DFT results

Compound, Symmetry, System, Theory, Remark, Result, experiment
ordered Cs0.5K0.5Se, Pmc21, -, r2SCAN+rVV10, -, calculated energy gap 1.58 eV, -
Cu5TeS3, R3m, "element: Cu, temperature: 600, vacancies: 0", "PET-MAD corrected by r2SCAN, by classical dynamics", -, "log Dtr (or upper bound) for Cu in the ideal lattice at T = 600 K -5.49 log₁₀ of cm²/s; Ea for Cu diffusion (perfect lattice, DFT-corrected MLIP-MD) 0.21 eV", -
BiTa3O9, P-3m1, -, HSE06, -, calculated energy gap 4.15 eV, -
Ag8MnGa6GeO8S8, P1, -, r2SCANh, the magnetic order is undecided, net spin moment 0.16 μB per atom, -
potassium tetrachlorostannate(II), Cc, -, r2SCAN, -, net spin moment 0.00 μB per atom, -
HfPd5Te2, I4/mmm, -, r2SCAN, -, mass density 9.87 g/cm3; cohesive energy 4.58 eV per atom; D(EF) 0.341 per eV per atom, -
tin disulfide, R-3m, -, r2SCAN+rVV10, -, calculated energy gap 1.68 eV, "SnS2 (2H polytype, hexagonal layered, P-3m1): band gap 2.25 eV (single crystal, 300 K, FTIR optical absorption)"
Hg2Ta2O7 pyrochlore, -, -, HSE06, -, calculated smallest valence-to-conduction band separation at the same k-point 2.68 eV; mass density 10.12 g/cm3; E_hull (compound itself excluded from the hull) -16 meV atom⁻¹, -